DFT results

According to PBE, O6 Sn1 Sr2 Ti1 [No. 225] (under uniaxial strain of -1.6% in the [110] direction) has a volume of 12.9 Å³ per atom.
At the PBE level, C1 Ge1 O1 Sn1 [No. 156] shows a volume of 16.0 Å³ per atom.
At the EAM (force field) level, Ni2 Pt1 [No. 10] (ε<sub>biax</sub> = +1% in the (001) plane) shows a volume of 12.0 Å³ per atom.
At the PBE level, Ba4 Ni5 P5 [No. 63] shows a volume of 20.1 Å³ per atom.
At the PBE level, Co2HfSi2 [I4/mmm] (at 4 GPa) shows a volume of 13.2 Å³ per atom.
At the PET-OMat-S (machine-learned potential) level, Ag5 Hf1 Sn2 [No. 25] shows a volume of 19.8 Å³ per atom.
According to PBE+D3(BJ), Ga3 In1 Se3 Te1 [No. 156] (ε<sub>biax</sub> = +2% in the (0001) plane) has a volume of 27.6 Å³ per atom.
At the PBE level, Au1 Pd1 Sn8 [No. 21] (ε<sub>biax</sub> = -1.5% in the (100) plane) shows a volume of 25.3 Å³ per atom.
At the PET-OMat-S (machine-learned potential) level, B1 Ga2 P4 Sc1 [No. 6] (P = 4 GPa) shows a volume of 18.6 Å³ per atom.
According to PET-OMat-S (machine-learned potential), Cd1 Mg1 O4 Zn2 [No. 8] (under uniaxial strain of +3% in the [010] direction) has a volume of 13.5 Å³ per atom.
According to PBEsol, K1 La1 Mg1 N2 [No. 115] (P = 3 GPa) has a volume of 21.8 Å³ per atom.
At the PET-MAD-S 1.6+D3(BJ) (machine-learned potential) level, Hf3 N8 Si3 [No. 166] shows a volume of 10.6 Å³ per atom.
According to rev-vdW-DF2, As4 S4 Se1 Te1 [No. 44] has a volume of 26.9 Å³ per atom.
At the SevenNet-0 (machine-learned potential) level, As4 Ga3 In1 [No. 38] (ε<sub>biax</sub> = +1.5% in the (001) plane) shows a volume of 25.6 Å³ per atom.
According to SevenNet-0+D3(BJ) (machine-learned potential), ilmenite MgSnO<sub>3</sub> (ε<sub>biax</sub> = -1.5% in the (0001) plane) has a volume of 11.3 Å³ per atom.
Experiment gives AuGa2 (Fm-3m) a volume of 18.57 Å³/atom (diffraction). According to optB86b-vdW, AuGa2 [Fm-3m] has a volume of 19.3 Å³ per atom.
According to PBEsol, Al6 Sn1 [No. 12] has a volume of 17.9 Å³ per atom.
Measurements on Ni3B (Pnma) at ambient pressure find a volume of 9.48 Å³/atom (293 K, diffraction). According to PBEsol, Ni3B [Pnma] (at 12 GPa) has a volume of 8.7 Å³ per atom.
At the PBE level, Ba1 Hf2 O6 Sr1 [No. 123] (under uniaxial strain of +1% in the [010] direction) shows a volume of 14.6 Å³ per atom.
According to WC, Bi2 O10 Sb1 Ta1 [No. 99] (P = 3 GPa) has a volume of 20.5 Å³ per atom.
According to MACE-MPA-0 (machine-learned potential), Co1 Hf4 Ir3 Sb4 [No. 215] (under uniaxial strain of +3% in the [111] direction) has a volume of 20.7 Å³ per atom.
As measured, Na (Im-3m) has a volume of 39.49 Å³/atom (293 K, diffraction). According to PET-OMat-S (machine-learned potential), bcc Na has a volume of 36.9 Å³ per atom.
According to r2SCAN, Ge1 Mg1 N2 [No. 156] has a volume of 11.9 Å³ per atom.
At the LDA level, Tl2VCS [P-6m2] (spins alternating (10-10) planes) shows a volume of 18.7 Å³ per atom.
Experimentally, unstrained Li3 O4 Ta1 (C2/c) has a volume of 9.39 Å³/atom (diffraction). At the PET-OMat-S (machine-learned potential) level, Li3 O4 Ta1 [No. 31] (under uniaxial strain of -0.5% in the [001] direction) shows a volume of 11.6 Å³ per atom.
At the PET-MAD-S 1.6 (machine-learned potential) level, Pb3S2Se [Immm] (+0.75% uniaxial strain along [100]) shows a volume of 27.7 Å³ per atom.
According to PBEsol, Cd1 O4 Zn3 [No. 156] has a volume of 12.8 Å³ per atom.
In the lab, Au3Cu (Pm-3m) shows a volume of 15.58 Å³/atom (diffraction). At the PBEsol level, L12 Au<sub>3</sub>Cu shows a volume of 15.7 Å³ per atom.
At the SevenNet-l3i5+D3(BJ) (machine-learned potential) level, HfMoO5 [Pmn21] (+2.4% uniaxial strain along [010]) shows a volume of 14.8 Å³ per atom.
Measurements on unstrained ZnIn2Se4 (I-4) find a volume of 26.60 Å³/atom (diffraction). According to PET-OMAD-S (machine-learned potential), ZnIn2Se4 [I-4] (+1% biaxial strain in the (001) plane) has a volume of 26.7 Å³ per atom.
According to PET-OMAD-S (machine-learned potential), Ge1 O6 Si2 [No. 5] (under uniaxial strain of -0.75% in the [001] direction) has a volume of 13.0 Å³ per atom.
As measured, In1 Te1 (Fm-3m) has a volume of 29.22 Å³/atom (diffraction). At the PBEsol level, In1 Te1 [No. 58] shows a volume of 29.7 Å³ per atom.